DFT results

According to HSE06, Y2TeO6 [No. 136] has a calculated least direct gap of 4.74 eV.
According to r²SCAN, the (100) Ca7Al4Ge6 surface [No. 12] has a surface energy of 0.55 J/m2.
At the HSE06 level, Ca26ThC27Se9 [No. 187] (carriers: holes) (remark: or more) shows a hole mass in HSE06, in the heaviest direction of 50 mₑ.
At the r2SCAN+D4 level, germanium(II) fluoride (GeF2) [No. 62] shows a shear modulus of 13 GPa and a Young's modulus of 31 GPa.
At the r2SCAN-L level, TiRh3Al2 [No. 129] shows a magnetic moment of 0.00 μB/atom.
According to HSEsol, AgCd15Ge15BiAs32 [P-4] has a volume of 24.9 Å³/atom.
At the PBEsol level, platinum diarsenide (PtAs2) [No. 205] shows a formation energy of -0.55 eV/atom. Measurements on it find a formation enthalpy of -175.7 kJ/mol (powder, 298 K, torsion effusion decomposition pressures).
At the r²SCAN level, Tl4Ru6O19 [No. 146] shows a volume of 13.4 Å³/atom.